Q: What does r2SCAN give for La3TiAs5 in P6_3/mcm?
A: The magnetic moment is 0.00 μB per atom.

Q: What does r2SCAN+U give for NiMnAl2O6 in R3?
A: The density is 4.87 g/cm³ and the energy above competing phases is 53 meV/atom.

Q: What does HSE06 with spin-orbit coupling give for LiBiTe2 in Fd-3m?
A: The excess of the least direct gap over the band gap by HSE06 with spin-orbit coupling is 0.31 eV and the narrowing of HSE06's band gap by spin-orbit coupling is 0.90 eV.

Task: estimate the G0W0 with the Bethe-Salpeter equation (from r2SCAN) result for Na4P2S7 in Fmm2.
Answer: calculated optical gap by G0W0 and the Bethe-Salpeter equation 3.70 eV, energy of the lowest direct exciton by G0W0 and the Bethe-Salpeter equation 3.70 eV and calculated binding energy of the exciton that the optical gap counts 0.71 eV

Task: estimate the r2SCAN+rVV10 result for Tl3SbSe3 in P2_13.
Answer: magnetic moment 0.00 μB per atom

Q: What does r2SCAN+rVV10 give for HoBi2O4Br in P4/mmm (remark: 4f moments left out)?
A: The magnetic moment is 0.00 μB per atom.

Q: What does PBE give for Li2IrIn in F-43m?
A: The density is 8.47 g/cm³, the energy above competing phases is 8 meV/atom, the cohesive energy is 3.49 eV/atom and the states at Fermi level is 0.32 per eV per atom.

Q: What does PBE give for B4O5S in C2?
A: The density is 0.79 g/cm³, the energy above competing phases is -5 meV/atom and the cohesive energy is 6.43 eV/atom.

Q: What does r2SCAN give for Li2NdSb2 in P4/nmm?
A: The density is 5.69 g/cm³, the energy above competing phases is 139 meV/atom and the states at Fermi level is 0.17 per eV per atom.

Task: estimate the r2SCAN result for SrRuRhSi2 in I-4m2.
Answer: magnetic moment 0.00 μB per atom

Q: What does r2SCAN+U give for Li4Ti3O8 in F222 (metal: Li, role: cathode)?
A: The mean voltage with Li down to 1.5 V is 1.75 V, the capacity for Li down to 1.5 V is 34 mAh/g and the change of volume with Li down to 1.5 V is 2 %.

Task: estimate the r2SCAN result for Mn2VF6 in P-31m.
Answer: calculated least direct gap 2.01 eV

Task: estimate the PBE result for Cs3BP2 in C2/c.
Answer: magnetic moment 0.00 μB per atom

Q: What does r2SCAN+rVV10 give for K2Cu3Cl2F6 in R-3m?
A: The largest atomic moment is 0.76 μB.

Task: estimate the r2SCAN result for Sc4Co2Cd2In3 in P2/m.
Answer: density 6.44 g/cm³, energy above competing phases 34 meV/atom, cohesive energy 3.54 eV/atom and states at Fermi level 0.57 per eV per atom

Measurements on SbSI (phase not stated) find a density of 5.23 g/cm³.
Task: estimate the r2SCAN+D4 result for SbSI (antimony sulfoiodide) in Pmmn.
Answer: density 4.63 g/cm³

Task: estimate the r2SCAN result for AgAl3Te5 in P2_1.
Answer: formation energy -0.50 eV per atom

In experiments on MgH2 (P42/mnm), the density is 1.44 g/cm³ and the cohesive energy is 658.3 kJ/mol (298 K).
Q: What does r2SCAN give for MgH2 in Pn-3m?
A: The density is 1.17 g/cm³, the energy above competing phases is 168 meV/atom and the cohesive energy is 2.22 eV/atom.

Task: estimate the PBE result for MnFeIr2 in P4/mmm.
Answer: density 15.56 g/cm³, energy above competing phases 30 meV/atom, cohesive energy 6.06 eV/atom and states at Fermi level 0.78 per eV per atom

Q: What does r2SCAN give for Rb2Te3 in Cmc2_1?
A: The formation energy is -0.88 eV per atom.

Q: What does r2SCAN+U give for LaCoAlCmO6 in Pm (remark: the magnetic order is undecided)?
A: The largest atomic moment is 6.46 μB, the magnetisation is 0.75 T and the lead of parallel spins over the best other order is 0.0 meV per magnetic atom.

Q: What does r2SCAN give for CoNb3S6 in P6_322?
A: The magnetic moment is 0.24 μB per atom.

Task: estimate the PBE result for BaLaTi2O6 in Fm-3m.
Answer: density 6.14 g/cm³, energy above competing phases 9 meV/atom, cohesive energy 6.70 eV/atom and states at Fermi level 0.28 per eV per atom

Q: What does r2SCANh give for CuZn2GaSe4 in Pmn2_1?
A: The calculated band gap is 1.83 eV.

Q: What does r2SCAN+rVV10 give for CsNdMo2O8 in Pccm?
A: The formation energy is -2.65 eV per atom.

Q: What does r2SCAN+U give for CoMnF8 in Imm2?
A: The volume is 11.2 Å³ per atom.

Task: estimate the r2SCAN result for FePtO4 in Cmmm.
Answer: density 8.23 g/cm³, energy above competing phases 18 meV/atom, cohesive energy 4.62 eV/atom and states at Fermi level 0.41 per eV per atom

Experiment gives Ba3Dy4O9 (R3) a volume of 17.13 Å³/atom (diffraction).
Q: What does r2SCAN give for Ba3Dy4O9 in R3?
A: The volume is 17.0 Å³ per atom.

Task: estimate the r2SCAN result for LaWO3 in Pnma.
Answer: calculated least direct gap 0.80 eV

Task: estimate the r2SCAN result for LiAl(CO3)2 in R-3.
Answer: shear modulus 59 GPa and Young's modulus 144 GPa

Q: What does r2SCAN give for Sm4YbNi2B6 in R-3m?
A: The bulk modulus is 87 GPa.

Experimentally, CaSO4 (anhydrite, Cmcm) has a shear modulus of 33.6 GPa (isotropic polycrystalline average) and a Young's modulus of 79 GPa.
Task: estimate the PBE result for CaSO4 (calcium sulfate) in Cmcm (no spin).
Answer: shear modulus 30 GPa and Young's modulus 76 GPa